[r²SCAN+rVV10] PbO (space group Pnma): lattice constant a = 12.06 Å, lattice constant b = 3.498 Å, lattice constant c = 3.546 Å, density = 9.913 g/cm³, mean distance to the nearest neighbour = 2.225 Å [observed: PbO (phase not stated): density = 9.5 g/cm³ (293 K)]
[DFT-r2SCAN] NbGeC2 (space group P3m1, No. 156): lattice constant a = 3.303 Å, lattice constant c = 22.27 Å, density = 5.984 g/cm³, mean distance to the nearest neighbour = 2.025 Å, shortest distance from C to its first shell of neighbours = 2.004 Å, longest distance from C to its first shell of neighbours = 2.174 Å
[HSE06+D3] SbAlCl6 (space group C2/m), +0.5% biaxial strain in the (010) plane: lattice constant a = 14.70 Å, lattice constant b = 11.52 Å, lattice constant c = 6.528 Å, density = 2.319 g/cm³, mean distance to the nearest neighbour = 2.206 Å, shortest distance from Sb to its first shell of neighbours = 2.317 Å
[DFT-r2SCAN] Sn8GePb7 (space group P-4, No. 81): lattice constant a = 6.682 Å, lattice constant c = 13.39 Å, density = 6.870 g/cm³, mean distance to the nearest neighbour = 2.849 Å, shortest distance from Pb to its first shell of neighbours = 2.784 Å, longest distance from Pb to its first shell of neighbours = 2.982 Å
[DFT-r2SCAN] Hf2Zr2C3O (space group R-3m), at 15 GPa: lattice constant a = 3.233 Å, lattice constant c = 31.49 Å, density = 10.34 g/cm³, mean distance to the nearest neighbour = 2.249 Å, shortest distance from O to its first shell of neighbours = 2.331 Å, longest distance from O to its first shell of neighbours = 2.331 Å
[DFT-PBEsol] Ir3Co4 (space group Immm), at 6 GPa: lattice constant a = 2.592 Å, lattice constant b = 3.519 Å, lattice constant c = 17.91 Å, density = 16.52 g/cm³, mean distance to the nearest neighbour = 2.511 Å, shortest distance from Co to its first shell of neighbours = 2.490 Å
[DFT-r2SCAN] KCu4S3 (space group P4/mmm, No. 123), biaxially strained by -1% in the (001) plane: lattice constant a = 3.812 Å, lattice constant c = 9.438 Å, density = 4.715 g/cm³, mean distance to the nearest neighbour = 2.438 Å, shortest distance from Cu to its first shell of neighbours = 2.292 Å, longest distance from Cu to its first shell of neighbours = 3.028 Å [observed: unstrained KCu4S3 (P4/mmm): a = 3.899 Å; unstrained KCu4S3 (tetragonal, P4/mmm): density = 4.565 g/cm³ (X-ray density)]
[DFT-r2SCAN] B5N3As2 (space group Cm, No. 8): lattice constant a = 9.554 Å, lattice constant b = 2.907 Å, lattice constant c = 7.165 Å, density = 4.703 g/cm³, mean distance to the nearest neighbour = 1.676 Å, β of the conventional cell = 119.2 °
[DFT-r2SCAN] A15 Nb3Au, biaxially strained by +1.5% in the (111) plane: lattice constant a = 5.234 Å, density = 11.03 g/cm³, mean distance to the nearest neighbour = 2.691 Å, shortest distance from Nb to its first shell of neighbours = 2.617 Å, longest distance from Nb to its first shell of neighbours = 3.279 Å, strain normal to the (111) plane = -1.915 % [observed: unstrained Nb3Au (Pm-3n): a = 5.198 Å (diffraction)]
[rev-vdW-DF2] In2PbF4 (space group I4/mmm, No. 139): lattice constant a = 4.137 Å, lattice constant c = 15.91 Å, density = 6.252 g/cm³, mean distance to the nearest neighbour = 2.493 Å
[DFT-r2SCAN] CsSe3 (space group P-1): lattice constant a = 4.850 Å, lattice constant b = 9.987 Å, lattice constant c = 12.13 Å, density = 4.210 g/cm³, mean distance to the nearest neighbour = 2.683 Å, shortest distance from Se to its first shell of neighbours = 2.326 Å
[r²SCAN+rVV10] Ta2NbWSe8 (space group Pmm2): lattice constant a = 3.419 Å, lattice constant b = 13.01 Å, lattice constant c = 5.944 Å, density = 7.978 g/cm³, mean distance to the nearest neighbour = 2.569 Å, shortest distance from Ta to its first shell of neighbours = 2.565 Å
[DFT-r2SCAN] Ag4Cd2SnGeS8 (space group Pm), at 1.5 GPa: lattice constant a = 6.674 Å, lattice constant b = 7.837 Å, lattice constant c = 7.090 Å, density = 4.944 g/cm³, mean distance to the nearest neighbour = 2.383 Å, shortest distance from Ag to its first shell of neighbours = 2.483 Å
[DFT-PBEsol] PdAu3Sn6 (space group P3m1, No. 156): lattice constant a = 4.520 Å, lattice constant c = 13.08 Å, density = 10.12 g/cm³, mean distance to the nearest neighbour = 2.785 Å
[rVV10] C40H24S2 (space group P-1, No. 2): lattice constant a = 7.326 Å, lattice constant b = 8.554 Å, lattice constant c = 11.68 Å, density = 1.417 g/cm³, mean distance to the nearest neighbour = 1.183 Å, shortest distance from C to its first shell of neighbours = 1.086 Å [observed: a = 7.505, b = 8.63, c = 11.651 Å (single crystal, 200 K, single-crystal X-ray diffraction, on the paper's own axes)]
[HSE06+D3] C12H8N2O4 (space group P-1, No. 2): lattice constant a = 3.733 Å, lattice constant b = 6.356 Å, lattice constant c = 10.71 Å, density = 1.636 g/cm³, mean distance to the nearest neighbour = 1.157 Å, shortest distance from N to its first shell of neighbours = 1.322 Å [observed: a = 3.738, b = 6.393, c = 10.779 Å (single crystal, 298 K, single-crystal X-ray diffraction, on the paper's own axes)]
[DFT-PBEsol] Fe2Mn3Pt2Ni (space group Pmm2, No. 25), biaxially strained by -1.5% in the (001) plane: lattice constant a = 2.845 Å, lattice constant b = 5.618 Å, lattice constant c = 6.102 Å, density = 12.35 g/cm³, mean distance to the nearest neighbour = 2.452 Å, shortest distance from Pt to its first shell of neighbours = 2.595 Å
[DFT-r2SCAN] YWO4 (space group Cmmm), +1.5% biaxial strain in the (010) plane: lattice constant a = 6.909 Å, lattice constant b = 6.899 Å, lattice constant c = 3.354 Å, density = 6.995 g/cm³, mean distance to the nearest neighbour = 2.016 Å, shortest distance from W to its first shell of neighbours = 1.908 Å
[DFT-r2SCAN] Ti6Y2N (space group P-3m1, No. 164), at 1.5 gigapascals: lattice constant a = 6.356 Å, lattice constant c = 4.782 Å, density = 4.755 g/cm³, mean distance to the nearest neighbour = 2.288 Å, shortest distance from Y to its first shell of neighbours = 3.088 Å, longest distance from Y to its first shell of neighbours = 3.182 Å
[DFT-r2SCAN] Cd2Hg4S3Se3 (space group Cm, No. 8): lattice constant a = 18.57 Å, lattice constant b = 4.284 Å, lattice constant c = 8.565 Å, density = 6.814 g/cm³, mean distance to the nearest neighbour = 2.597 Å, β of the conventional cell = 103.3 °
[DFT-HSE06] SiGeO4 (space group I-4, No. 82): lattice constant a = 5.040 Å, lattice constant c = 7.472 Å, density = 2.882 g/cm³
[DFT-r2SCAN] ZrCoGe (space group Pnma, No. 62), -2% axial strain in the [010] direction: lattice constant a = 6.570 Å, lattice constant b = 3.845 Å, lattice constant c = 7.237 Å, density = 8.094 g/cm³, mean distance to the nearest neighbour = 2.487 Å, shortest distance from Zr to its first shell of neighbours = 2.719 Å
[rev-vdW-DF2] BaMnAs (space group P4/nmm, No. 129): lattice constant a = 3.928 Å, lattice constant c = 10.22 Å, density = 5.628 g/cm³, mean distance to the nearest neighbour = 2.691 Å
[DFT-PBEsol] MnCo3 (space group P63/mmc): lattice constant a = 4.864 Å, lattice constant c = 3.896 Å, density = 9.641 g/cm³, mean distance to the nearest neighbour = 2.398 Å, shortest distance from Mn to its first shell of neighbours = 2.398 Å, longest distance from Mn to its first shell of neighbours = 2.432 Å